{"formula": "CuGeF6", "sg": "P-1", "case": "-1% biaxial strain in the (001) plane", "xc": "evGW@r²SCAN", "calculated VBM–CBM gap [eV]": 9.44}
{"formula": "Ta8Pd", "sg": "I4/mmm", "case": "at 3 GPa", "xc": "r²SCAN", "calculated VBM–CBM gap [eV]": 0.00}
{"formula": "AgGeRhS4", "sg": "Imma", "case": "in the AgRhSnS4 lattice", "xc": "GW (G₀W₀@r²SCAN)", "calculated VBM–CBM gap [eV]": 1.30}
{"formula": "HgNa2SiTe4", "sg": "I-42m", "xc": "HSE", "calculated VBM–CBM gap [eV]": 1.06}
{"formula": "Pt2S3Se3Zr", "sg": "Cm", "xc": "HISS+SOC", "calculated VBM–CBM gap [eV]": 1.64}
{"formula": "Mg4O5Zn", "sg": "Immm", "case": "under 6 GPa pressure", "xc": "WC", "calculated VBM–CBM gap [eV]": 3.45}
{"formula": "F2Xe", "sg": "I4/mmm", "xc": "HSE06+D3", "calculated VBM–CBM gap [eV]": 4.78}
{"formula": "IrRh2", "sg": "Immm", "xc": "r²SCAN-L", "calculated VBM–CBM gap [eV]": 0.00}
{"formula": "Pb4SSe2Te", "sg": "R3m", "xc": "r²SCANh", "calculated VBM–CBM gap [eV]": 1.34}
{"formula": "AgAuBr6", "sg": "R-3", "xc": "HISS", "calculated VBM–CBM gap [eV]": 1.45}
{"formula": "EuFeCoP2", "sg": "I-4m2", "xc": "r²SCAN", "calculated VBM–CBM gap [eV]": 0.00}
{"formula": "InPbS3", "sg": "P-31m", "xc": "HSE06+D3(BJ)", "calculated VBM–CBM gap [eV]": 0.56}
{"formula": "HgSnSr", "sg": "P63mc", "case": "uniaxial strain ∥ [0001]: +2%", "xc": "HSE", "calculated VBM–CBM gap [eV]": 0.00}
{"formula": "AlInSe3", "sg": "Cc", "xc": "MS2", "calculated VBM–CBM gap [eV]": 1.65}
{"formula": "CoNiZr2", "sg": "P21/m", "case": "under 8 GPa pressure", "xc": "HSE", "calculated VBM–CBM gap [eV]": 0.00}
{"formula": "CN2Nb3Ta3", "sg": "P3m1", "xc": "BLYP", "calculated VBM–CBM gap [eV]": 0.00}
{"formula": "InIrRuSn", "sg": "Imm2", "xc": "r²SCAN", "calculated VBM–CBM gap [eV]": 0.00}
{"formula": "BiGeIO2", "sg": "I4mm", "xc": "HSE", "calculated VBM–CBM gap [eV]": 2.62}
{"formula": "Ga2MgSi2", "sg": "I4/mmm", "case": "in the MgGa2Al2 lattice", "xc": "mBEEF", "calculated VBM–CBM gap [eV]": 0.00}
{"formula": "YSF", "sg": "Pnma", "xc": "M08-SO", "calculated VBM–CBM gap [eV]": 6.43}
{"formula": "stannite-type Cu2S4SiZn", "xc": "RS-DDH", "calculated VBM–CBM gap [eV]": 2.52, "experimental value": "Cu2S4SiZn (α, orthorhombic): band gap = 3.04 eV"}
{"formula": "Mg2Pd2Y", "sg": "I4/mmm", "case": "in the Mg2YNi2 lattice", "xc": "HISS", "calculated VBM–CBM gap [eV]": 0.00}
{"formula": "Si2Ta2VZr", "sg": "Cm", "xc": "HSEsol", "calculated VBM–CBM gap [eV]": 0.00}
{"formula": "AsB2N", "sg": "Pmn21", "xc": "HSE", "calculated VBM–CBM gap [eV]": 0.63}
{"formula": "CuMg2AlS4", "sg": "I-4", "xc": "GGA-PBEsol", "calculated VBM–CBM gap [eV]": 2.10}
{"formula": "LiO", "sg": "P-6m2", "case": "+4.5% shear strain between [0001] and [11-20]", "xc": "DFT-LDA", "calculated VBM–CBM gap [eV]": 1.56, "experimental value": "unstrained LiO (P63/mmc): optical gap = 3.0 eV (powder, 295 K, UV/Vis diffuse reflectance)"}
{"formula": "CsO3", "sg": "P21", "case": "in the RbO3 lattice", "xc": "GGA-PBEsol", "calculated VBM–CBM gap [eV]": 0.00}
{"formula": "Be3HgS3Se", "sg": "R3m", "case": "uniaxial strain ∥ [11-20]: -2%", "xc": "HSE", "calculated VBM–CBM gap [eV]": 2.09}
{"formula": "ThTeF2", "sg": "Pmmn", "case": "-2.4% uniaxial strain along [001]", "xc": "WC", "calculated VBM–CBM gap [eV]": 1.28}
{"formula": "NaSSeY", "sg": "Cmmm", "xc": "r²SCAN", "calculated VBM–CBM gap [eV]": 2.10}
{"formula": "Sn6SiS8", "sg": "F-43m", "xc": "HSE03", "calculated VBM–CBM gap [eV]": 2.27}
{"formula": "Ge2S3Sn2Te", "sg": "Pm", "xc": "DSH+SOC", "calculated VBM–CBM gap [eV]": 0.40}